Simulation summary

When lawrencite (FeCl2) is calculated with MS2, the formation energy is -0.9 eV/atom. When FeCl2 (R-3m) is measured, the formation enthalpy is -341.8 kJ/mol (298 K, review of thermochemical data). When clausthalite (PbSe) is calculated with MS2, the isotropic shear modulus is 29.8 GPa, the isotropic Young's modulus is 75.5 GPa, the isotropic Poisson's ratio is 0.266, the elastic constant C11 is 137 GPa, the elastic constant C12 is 12.0 GPa and the elastic constant C13 is 12.0 GPa. Experiment gives PbSe (Fm-3m) a shear modulus of 25.9 GPa (clausthalite), a Young's modulus of 65.2 GPa (300 K, ultrasonic pulse-echo), a Poisson's ratio of 0.27 (polycrystal), a C11 of 123.7 GPa (300 K) and a C12 of 19.3 GPa (300 K). We ran G0W0@r²SCAN, plus r²SCAN's shift by spin-orbit coupling on the zinc arsenide ZnAs2 (space group P2_1/c) (single point on the r2SCAN geometry) and found that its calculated band gap is 1.0 eV. When it is measured, the band gap is 0.92 eV. When the vanadium oxide V6O13 (space group C2/m) is calculated with BEEF-vdW, the formation energy is -2.3 eV/atom. Measurements on it find a formation enthalpy of -1062 kcal/mol (298 K).